Calculated properties

Formula	Symmetry	Method	Remark	Maximum zone-center phonon frequency (no LO-TO splitting) [cm^-1]	lab value
moissanite-6H (SiC)	-	DFT-r2SCAN	without LO-TO splitting	955	SiC (3-layer polytype, F-43m): highest zone-centre phonon = 795 cm⁻¹ (Raman)
HgZnTe2	Pmn21	r2SCAN+rVV10	without LO-TO splitting	180	-
Ba2InAlO5	Imma	DFT-r2SCAN	without LO-TO splitting	818	-
NbIrS4	Pmn21	r2SCAN+rVV10	without LO-TO splitting	440	-
Cu2HgGeSe3S	Cm	DFT-r2SCAN	without LO-TO splitting	336	-
Sc4GeTe4	C2/m	r2SCAN+rVV10	without LO-TO splitting	260	-
CrAu4	I4/m	DFT-r2SCAN	without LO-TO splitting	176	-
Sr2HfVO6	C2/m	r2SCAN+U	without LO-TO splitting	831	-
YPt4In4	P63/mmc	DFT-r2SCAN	without LO-TO splitting	178	-
Ga3BN4	Cm	DFT-r2SCAN	has imaginary modes; without LO-TO splitting	825	-
K2Pb(SO4)2	R-3m	DFT-r2SCAN	without LO-TO splitting	1142	-
Rb2KHoF6	P21/c	DFT-r2SCAN	without LO-TO splitting	479	-